Cl (Cmce): theory against experiment

### Density
| source | value | notes |
|---|---|---|
| rev-vdW-DF2 | 2.28 g/cm³ | calculated |
| r2SCAN+D3(BJ) | 2.25 g/cm³ | calculated |
| r2SCAN+D3 | 2.23 g/cm³ | calculated |
| r2SCAN+rVV10 | 2.3 g/cm³ | calculated |
| PBE+D3(BJ) | 2.034 g/cm³ | calculated |
| HSE06+D3 | 1.865 g/cm³ | calculated |
| measured | 2.03 g/cm³ | solid, solid state |
| measured | 2.038 g/cm³ | solid, solid at melting point |
| measured | 2.09 g/cm³ | orthorhombic |
| measured | 2.1 g/cm³ | solid, solid |

### Bulk modulus
| source | value | notes |
|---|---|---|
| r2SCAN+rVV10 | 12.3 GPa | calculated |
| measured | 14.2 GPa | solid |

### Volume
| source | value | notes |
|---|---|---|
| rVV10 | 25.49 Å³/atom | calculated |
| vdW-DF-cx | 24.69 Å³/atom | calculated |
| HSE06+D3 | 31.53 Å³/atom | calculated |
| optB86b-vdW | 25.22 Å³/atom | calculated |
| PET-OMat-S+D3(BJ) (machine-learned potential) | 26.65 Å³/atom | calculated |
| PBEsol+D3(BJ) | 23.89 Å³/atom | calculated |
| r2SCAN+rVV10 | 25.55 Å³/atom | calculated |
| BLYP+D3 | 27.7 Å³/atom | calculated |
| r2SCAN+D3(BJ) | 26 Å³/atom | calculated |
| r2SCAN+D3 | 26.36 Å³/atom | calculated |
| LDA | 20.5 Å³/atom | calculated |
| PBE+D3(BJ) | 28.94 Å³/atom | calculated |
| rev-vdW-DF2 | 25.78 Å³/atom | calculated |
| PET-MAD-S 1.6+D3(BJ) (machine-learned potential) | 26.55 Å³/atom | calculated |
| measured | 27.53 Å³/atom | 22 K, diffraction |

### Debye temperature
| source | value | notes |
|---|---|---|
| r2SCAN+rVV10 | 192 K | calculated |
| measured | 115 K | solid |
| measured | 116 K | solid |

### Highest zone-center phonon (calculated without LO-TO splitting)
| source | value | notes |
|---|---|---|
| rev-vdW-DF2 | 450.9 cm⁻¹ | calculated |
| r2SCAN+D3(BJ) | 503.7 cm⁻¹ | calculated |
| vdW-DF-cx | 437 cm⁻¹ | calculated |
| HSE06+D3 | 560.5 cm⁻¹ | calculated |
| PET-OMat-S+D3(BJ) (machine-learned potential) | 474.6 cm⁻¹ | calculated |
| BLYP+D3 | 437.4 cm⁻¹ | calculated |
| rVV10 | 435.1 cm⁻¹ | calculated |
| optB86b-vdW | 456.2 cm⁻¹ | calculated |
| measured | 539 cm⁻¹ | Raman spectroscopy |

### Cohesive energy
| source | value | notes |
|---|---|---|
| diffusion Monte Carlo on cohesion (with LDA's fixed nodes) | 1.43 eV/atom | calculated |
| r2SCAN+rVV10 | 1.52 eV/atom | calculated |
| measured | 1.4 eV per atom | solid, 0 K |
| measured | 1.39 eV per atom | solid, heat of atomization at 300 K or melting point, whichever lower |